DFT results

When ordered Sn0.25Ge0.75O2 [Immm] is calculated with DFT-HSE06 (remark: doubtful: it includes the strain energy of another functional's geometry), the excess enthalpy over a mechanical mixture of P42/mnm GeO2 and P42/mnm SnO2 is 42.10 meV atom⁻¹.
We ran DFT-PBEsol on chalcopyrite AgGaS2 [I-42d] (+1.5% uniaxial strain along [001], other dimensions held) (remark: without LO-TO splitting) and found that its highest phonon wavenumber at q = 0 (without LO–TO splitting) is 344 cm^-1. In experiments on unstrained AgGaS2 (I-42d), the highest zone-centre phonon is 368.3 cm⁻¹ (E(TO) mode).